First-principles data

crystal  space group  case  lab value  functional  result
ordered HgS₀.₅Se₀.₅  P-4m2  -0.5% uniaxial strain parallel to [001]  -  PBEsol  lattice constant a 4.262 Å; lattice constant c 5.991 Å; density 7.814 g/cm³; mean distance to the nearest neighbour 2.584 Å; shortest distance from Se to its first shell of neighbours 2.649 Å; longest distance from Se to its first shell of neighbours 2.649 Å
ZrGa2-type Al₂Ti  -  under biaxial strain of -1.2% in the (001) plane  Al2Ti (Cmmm): a = 3.959, b = 12.094, c = 4.032 Å (diffraction, on the paper's own axes); unstrained Al2Ti (I41/amd): density 3.512 g/cm³ (X-ray density)  PBE  lattice constant a 3.887 Å; lattice constant b 12.01 Å; lattice constant c 4.041 Å; density 3.586 g/cm³; mean distance to the nearest neighbour 2.710 Å; shortest distance from Ti to its first shell of neighbours 2.705 Å
Sb₂S₃  Pnma  -  a = 11.282, b = 3.83, c = 11.225 Å (diffraction, on the paper's own axes), density 4.6 g/cm³ (black, 298 K)  PBE+D3(BJ)  lattice constant a 11.18 Å; lattice constant b 3.846 Å; lattice constant c 10.93 Å; density 4.804 g/cm³; mean distance to the nearest neighbour 2.544 Å; shortest distance from S to its first shell of neighbours 2.502 Å
magnesium zinc oxide (Mg₂ZnO₃)  P-3m1  under biaxial strain of -1.6% in the (0001) plane  -  PBEsol  lattice constant a 2.949 Å; lattice constant c 7.371 Å; density 4.847 g/cm³; mean distance to the nearest neighbour 2.089 Å; shortest distance from Zn to its first shell of neighbours 2.125 Å; longest distance from Zn to its first shell of neighbours 2.125 Å
ThSi  P63/mmc  -  ThSi (orthorhombic, Pnma): density 9.03 g/cm³ (theoretical density)  PBEsol  lattice constant a 5.028 Å; lattice constant c 5.946 Å; density 6.636 g/cm³; mean distance to the nearest neighbour 2.903 Å; shortest distance from Th to its first shell of neighbours 2.903 Å; longest distance from Th to its first shell of neighbours 2.973 Å
CoIn3  P42/mnm  +0.75% biaxial strain in the (001) plane  unstrained CoIn3 (P42/mnm): a = 6.829, c = 7.094 Å (diffraction)  PBEsol  lattice constant a 6.820 Å; lattice constant c 6.954 Å; density 8.283 g/cm³; mean distance to the nearest neighbour 2.593 Å; shortest distance from Co to its first shell of neighbours 2.593 Å; longest distance from Co to its first shell of neighbours 2.907 Å
InGaPSb  Pmm2  -1.6% biaxial strain in the (001) plane  -  PBE  lattice constant a 4.187 Å; lattice constant b 4.251 Å; lattice constant c 6.207 Å; density 5.070 g/cm³; mean distance to the nearest neighbour 2.542 Å; shortest distance from Sb to its first shell of neighbours 2.644 Å
lanthanum titanium oxide (La₂Ti₂O₇)  Cmc2₁  -  La2Ti2O7 (monoclinic layered perovskite, P21): density 5.78 g/cm³ (theoretical density from unit cell)  r2SCAN  lattice constant a 3.909 Å; lattice constant b 25.59 Å; lattice constant c 5.579 Å; density 5.778 g/cm³; mean distance to the nearest neighbour 1.975 Å; shortest distance from La to its first shell of neighbours 2.421 Å
yttrium vanadium boride (Y₂VB₂)  P4₂/mnm  -  -  PBE  lattice constant a 5.963 Å; lattice constant c 10.12 Å
ordered Ag₂S₀.₅Se₀.₅  Amm2  -  Ag2S0.5Se0.5 (aguilarite, P21/c): density 7.586 g/cm³ (298 K)  PBE  lattice constant a 7.917 Å; lattice constant b 4.651 Å; lattice constant c 7.712 Å; density 6.345 g/cm³; mean distance to the nearest neighbour 2.482 Å
AlGaNAs  Pmm2  -1% uniaxial strain parallel to [001]  -  PBEsol  lattice constant a 3.516 Å; lattice constant b 3.635 Å; lattice constant c 4.999 Å; density 4.825 g/cm³; mean distance to the nearest neighbour 2.091 Å; shortest distance from As to its first shell of neighbours 2.361 Å
CdTi4P4S  I4/mmm  at 16 GPa  -  PBEsol  lattice constant a 8.176 Å; lattice constant c 4.817 Å; density 4.743 g/cm³; mean distance to the nearest neighbour 2.341 Å; shortest distance from S to its first shell of neighbours 2.408 Å; longest distance from S to its first shell of neighbours 2.449 Å
ordered W₀.₅Mo₀.₅Ru₃  P-6m2  under biaxial strain of +1% in the (0001) plane  -  PBEsol  lattice constant a 5.493 Å; lattice constant c 4.291 Å; density 13.12 g/cm³; mean distance to the nearest neighbour 2.667 Å; shortest distance from W to its first shell of neighbours 2.670 Å; longest distance from W to its first shell of neighbours 2.747 Å
GaAlN2  Cm  -1.2% biaxial strain in the (001) plane  -  PBE  lattice constant a 11.51 Å; lattice constant b 3.134 Å; lattice constant c 7.577 Å; density 4.700 g/cm³; mean distance to the nearest neighbour 1.914 Å; shortest distance from N to its first shell of neighbours 1.894 Å
scandium oxide (Sc₂O₃)  R3m  -1% uniaxial strain parallel to [1-100]  unstrained Sc2O3 (cubic, Ia-3): density 3.864 g/cm³ (298 K)  PBEsol  lattice constant a 3.366 Å; lattice constant c 18.26 Å; density 3.803 g/cm³; mean distance to the nearest neighbour 2.037 Å; shortest distance from Sc to its first shell of neighbours 1.960 Å; longest distance from Sc to its first shell of neighbours 2.249 Å
potassium cobalt fluoride (KCoF₃)  P4/mmm  +0.8% uniaxial strain parallel to [110]  unstrained KCoF3 (perovskite, Pm-3m): density 3.82 g/cm³  PBEsol  lattice constant a 4.010 Å; lattice constant c 8.105 Å; density 3.950 g/cm³; mean distance to the nearest neighbour 2.172 Å; shortest distance from F to its first shell of neighbours 2.005 Å; longest distance from F to its first shell of neighbours 2.026 Å
Li2CrOF4  Cmcm  -  -  PBE+U  lattice constant a 3.598 Å; lattice constant b 10.42 Å; lattice constant c 10.16 Å
SnSiO4  F222  -2% biaxial strain in the (001) plane  -  PBE  lattice constant a 5.076 Å; lattice constant b 9.964 Å; lattice constant c 16.66 Å; density 3.322 g/cm³; mean distance to the nearest neighbour 1.733 Å; shortest distance from O to its first shell of neighbours 1.621 Å
Ru₂CuP₂I₂  F-43m  -0.5% uniaxial strain parallel to [111]  -  PBE  lattice constant a 10.62 Å; density 6.454 g/cm³; mean distance to the nearest neighbour 2.370 Å; shortest distance from P to its first shell of neighbours 2.312 Å; longest distance from P to its first shell of neighbours 2.425 Å
HfSiO₄  P2₁  under biaxial strain of -2% in the (001) plane  unstrained HfSiO4 (hafnon, I41/amd): density 6.97 g/cm³ (calculated from X-ray cell, synthetic)  PBEsol  lattice constant a 7.765 Å; lattice constant b 7.792 Å; lattice constant c 7.921 Å; density 3.751 g/cm³; mean distance to the nearest neighbour 1.723 Å; shortest distance from Hf to its first shell of neighbours 1.919 Å
Al₃NPAs  P3m1  under biaxial strain of +2% in the (0001) plane  -  PBEsol  lattice constant a 3.734 Å; lattice constant c 9.016 Å; density 3.064 g/cm³; mean distance to the nearest neighbour 2.169 Å; shortest distance from As to its first shell of neighbours 2.380 Å; longest distance from As to its first shell of neighbours 2.439 Å
AlB2N3  Fmm2  -  -  r2SCAN+rVV10  lattice constant a 6.350 Å; lattice constant b 8.124 Å; lattice constant c 4.668 Å; density 2.499 g/cm³; mean distance to the nearest neighbour 1.512 Å; shortest distance from Al to its first shell of neighbours 1.781 Å
CdZnSSe  Pmm2  at 0.5 GPa  -  PBEsol  lattice constant a 3.991 Å; lattice constant b 4.044 Å; lattice constant c 5.774 Å; density 5.146 g/cm³; mean distance to the nearest neighbour 2.414 Å; shortest distance from Se to its first shell of neighbours 2.437 Å
ordered Ba₀.₅Sr₀.₅TiO₃  Amm2  -  -  PBEsol  lattice constant a 7.846 Å; lattice constant b 5.588 Å; lattice constant c 5.601 Å; density 5.635 g/cm³; mean distance to the nearest neighbour 2.063 Å; shortest distance from Ba to its first shell of neighbours 2.745 Å